First-principles data

1. TeSeO6 (R32), SL with (m, n) = (2, 2): PET-MAD-S 1.6 (machine-learned potential) mean phonon thermal conductivity κ_ph at a temperature of 300 K 33.24 W/m·K, phonon thermal conductivity perpendicular to the c-axis at room temperature 26.40 W/m·K, phonon thermal conductivity along the c-axis at room temperature 46.92 W/m·K, lattice thermal conductivity (κ_xx + κ_yy + κ_zz)/3 at room temperature with one isotope per element 34.26 W/m·K
2. zinc monoarsenide (Pbca), uniaxial strain ∥ [010]: -2.4%: PET-MAD-S 1.6 (machine-learned potential) mean phonon thermal conductivity κ_ph at a temperature of 300 K 3.379 W/m·K, lattice thermal conductivity (κ_xx + κ_yy + κ_zz)/3 at room temperature with one isotope per element 3.396 W/m·K [measured: unstrained ZnAs (Pbca): thermal conductivity = 2 W/(m K) (295 K, total conductivity measured at 2-400 K)]